First-principles data

MACE-MPA-0 (machine-learned potential) predicts that rocksalt lead selenide (space group Fm-3m) has an atomic volume of 30.2 Å3/atom. In experiments on it, the volume is 28.71 Å³/atom (diffraction). r2SCAN gives tetragonal ZnCaSi2N4 (space group I-4) an atomic volume of 11.3 Å3/atom. SevenNet-l3i5 (machine-learned potential) predicts that monoclinic Sc6N5 (space group C2/m) has an atomic volume of 12.8 Å3/atom. PET-OMat-S (machine-learned potential) gives monoclinic AgCdAu6Mn (space group Cm) an atomic volume of 17.8 Å3/atom.